When Sr2CuO2Cl [R-3m] is calculated with r2SCAN+rVV10, the shear modulus is 21 GPa and the Young's modulus is 55 GPa.
We ran r2SCAN on the (101) surface of Ca2MgIr2 [Immm] and found that its work function is 2.84 eV.
We ran r2SCAN on the (001) surface of Mg26CoO27 [Fm-3m] and found that its surface energy is 1.08 J/m².
When wurtzite AlN [P63mc] is calculated with r2SCAN, the volume is 10.4 Å³ per atom. In the lab, it shows a volume of 10.43 Å³/atom (diffraction).
When LaMg<sub>2</sub>Ge<sub>2</sub> [P4/mmm, tetragonal] is calculated with r2SCAN, the density is 4.92 g/cm³, the energy above competing phases is 16 meV/atom, the cohesive energy is 3.65 eV/atom and the states at Fermi level is 0.32 per eV per atom.
When the (110) CsCl-type ScAu surface is calculated with r2SCAN, the work function is 3.69 eV.
We ran r2SCAN+rVV10 on La2SbSe [P4/mmm] and found that its volume is 31.6 Å³ per atom.
When Ba2CuO2Cl [R-3m] is calculated with r2SCAN+rVV10, the shear modulus is 15 GPa and the Young's modulus is 42 GPa.
When barium metatantalate [P-31m, trigonal] is calculated with r2SCAN, the volume is 15.7 Å³ per atom.
When AgMg<sub>26</sub>O<sub>27</sub> [I4/mmm, tetragonal] is calculated with r2SCAN, the density is 3.84 g/cm³, the energy above competing phases is 26 meV/atom and the cohesive energy is 5.15 eV/atom.
When MgO [Fm-3m] is calculated with HSE06, the calculated least direct gap is 6.61 eV. In experiments on MgO (Fm-3m), the band gap is 8.0 eV (probably optical gap).
We ran r2SCAN+rVV10 on W<sub>2</sub>OsB<sub>2</sub> [Pnnm, orthorhombic] and found that its magnetic moment is 0.00 μB per atom.
We ran r2SCAN+rVV10 on Sr<sub>2</sub>CuO<sub>2</sub>Br [R-3m, rhombohedral] and found that its magnetic moment is 0.00 μB per atom.
When ScOs<sub>3</sub>B<sub>4</sub> [Cmcm, orthorhombic] is calculated with r2SCAN+rVV10, the magnetic moment is 0.00 μB per atom.
We ran r2SCAN+rVV10 on the (10-17) Sr<sub>2</sub>AuO<sub>2</sub>Br surface [R-3m, rhombohedral] and found that its surface energy is 0.67 J/m².
When SrAlSiH [P3m1] is calculated with r2SCAN+rVV10, the magnetic moment is 0.00 μB per atom.
When BaIr<sub>2</sub>Ge<sub>2</sub> [I4/mmm, tetragonal] is calculated with r2SCAN+rVV10, the formation energy is -0.69 eV per atom.
When Lu<sub>2</sub>Ir<sub>2</sub>Ga [Immm, orthorhombic] is calculated with r2SCAN, the volume is 19.1 Å³ per atom.
When Ga<sub>27</sub>BiAs<sub>26</sub> [F-43m, cubic] is calculated with PBEsol, the magnetic moment is 0.00 μB per atom.
We ran r2SCAN, harmonic on YCu<sub>26</sub> [Fm-3m, cubic] and found that its lowest optical phonon at Γ (negative if imaginary) by r2SCAN is 68 cm⁻¹, its highest phonon at Γ without the LO shift by r2SCAN is 252 cm⁻¹, its lowest phonon among the waves that double the cell (negative if imaginary) by r2SCAN is 49 cm⁻¹, its most imaginary phonon (negative, or 0 if there is none) by r2SCAN is 0 cm⁻¹, its top of the phonon spectrum by r2SCAN is 280 cm⁻¹ and its mean phonon frequency by r2SCAN is 160 cm⁻¹.
We ran r2SCAN on FeSi<sub>31</sub> [I-43m, cubic] and found that its bulk modulus is 97 GPa.
When the (101) ZrIn<sub>3</sub> surface [I4/mmm, tetragonal] is calculated with r2SCAN+rVV10, the surface energy is 1.30 J/m².
When Na<sub>7</sub>Lu<sub>8</sub>PdS<sub>16</sub> [R3m, rhombohedral] is calculated with PBEsol, the calculated band gap is 0.00 eV.
We ran r2SCAN on the (100) CsCl-type ZrOs surface and found that its work function is 3.39 eV.